DFT results

| crystal | symmetry | system | functional | remark | result | experiment |
|---|---|---|---|---|---|---|
| hexagonal diamond Si | P63/mmc | -0.5% biaxial strain in the (10-10) plane | DFT (PBE) | without LO-TO splitting | ω_max(Γ) 503 cm⁻¹ | unstrained Si (4-layer polytype, P63/mmc): highest zone-centre phonon 516 cm⁻¹ (powder, Raman at room temperature) |
| Ag | Im-3m | - | GFN1-xTB (tight binding) | - | volume 19.0 Å³/atom | Ag (Fm-3m): volume 17.06 Å³/atom (diffraction) |
| Pb2InNbO6 | Amm2 | +1% biaxial strain in the (100) plane | DFT-LDA | - | theoretical band gap 2.48 eV | - |
| quartz (SiO2) | P3_221 | - | r2SCAN meta-GGA | - | polycrystalline shear modulus in the Voigt-Reuss-Hill approximation 43.79 GPa; VRH Young's modulus 94.91 GPa; elastic modulus C11 85.78 GPa; elastic modulus C12 8.85 GPa; elastic modulus C13 12.11 GPa | shear modulus 45.6 GPa (quartz, isotropic polycrystalline average), Young's modulus 76 GPa (quartz, single crystal, whisker, along whisker axis), C11 85.1 GPa (α-quartz, single crystal), C12 7.04 GPa (quartz, trigonal, single crystal, 298 K), C13 11.91 GPa (quartz, single crystal, constant electric field) |
| Ti2SiGe | Pmmm | - | DFT (PBE) | - | cell length a 3.666 Å; lattice parameter b 3.792 Å; unit cell dimension c 4.443 Å; density ρ 5.281 g cm⁻³; mean nearest-neighbor separation 2.637 Å | - |
| Co3Cu3Cd2N2 | P-4m2 | +0.8% (001) biaxial strain | DFT (PBEsol) | - | electronic density of states near the Fermi level (within about 0.2 eV) 0.432 states/eV per atom; degree of spin polarisation around EF -15.77 %; largest local spin magnetic moment μ_spin 0.893 μB; E_strained − E_unstrained 1.358 meV per atom; mean biaxial stress (tension positive) 2.423 GPa | - |
| Na3Cl2Br | Immm | - | PET-OMat-S+D3(BJ) (machine-learned potential) | without LO-TO splitting | ω_max(Γ) 200 cm⁻¹ | - |
| ZnTiCO | R3m | - | DFT (PBE) | - | wavenumber of the lowest-lying optical phonon at the Brillouin zone centre (negative if imaginary) 135.2 cm⁻¹ | - |
| HfTiO4 | R-3m | - | DFT (PBE) | - | theoretical min. direct gap 1.782 eV | - |
| cubic Laves phase SrPd2 | - | - | DFT (PBE) | - | wavenumber of the lowest-lying optical phonon at the Brillouin zone centre (negative if imaginary) 80.05 cm⁻¹ | - |
| rock-salt ZnO | Fm-3m | -3% biaxial strain in the (110) plane | DFT (PBEsol) | - | E_strained − E_unstrained 17.84 meV per atom; mean biaxial stress (tension positive) -9.228 GPa | - |
| Cs2PbSnCl6 | P4/m | uniaxial strain ∥ [110]: -1% | DFT (PBE) | - | me* 0.27 m₀ | - |
| CoV2 | Fm-3m | - | DFT (PBE) | - | wavenumber of the lowest-lying optical phonon at the Brillouin zone centre (negative if imaginary) 214.1 cm⁻¹ | - |
| CoAgMgSb | Pmn2_1 | - | MACE-MPA-0 (machine-learned potential) | - | volume 17.5 Å³/atom | - |
| YBiAl2O6 | I-42m | - | SevenNet-l3i5 (machine-learned potential) | - | ΔHf -2.65 eV atom⁻¹ | - |
| CrTi6C4Al | P-6m2 | - | DFT (PBE) | - | net spin moment 0.18 μB/atom | - |
| TaP | P-6m2 | - | DFT (PBE) | - | electronic density of states near the Fermi level (within about 0.2 eV) 0.152 states/eV per atom; ⟨vF⟩ 4.091 10⁵ m/s | - |
| CaMgS2 | P4/mmm | - | GW (G0W0 from LDA) | - | theoretical min. direct gap 3.650 eV | - |
| Sc2GaN3 | C2/m | - | DFT-LDA | - | ΔHf -1.63 eV atom⁻¹ | - |
| Ni | Fm-3m | - | r2SCAN meta-GGA | - | net spin moment 0.72 μB/atom | saturation moment per atom 0.605 μB |
| SbAlN2 | Cm | - | PET-OMAD-S (machine-learned potential) | - | volume 15.0 Å³/atom | - |
| Mg4GeSiO8 | P3m1 | - | rigid-ion Morse (force field) | - | elastic modulus C44 59.34 GPa | - |
| α′-Ga2S3 | Cc | [100], [010] shear strain component = +2.25% | DFT (PBE) | - | mean nearest-neighbor separation 2.287 Å; shortest center-to-vertex distance in the S coordination polyhedron 2.241 Å; d_max from S to its first coordination shell 2.379 Å | - |
| B3PAs2 | Imm2 | - | rev-vdW-DF2 | without LO-TO splitting | ω_max(Γ) 762 cm⁻¹ | - |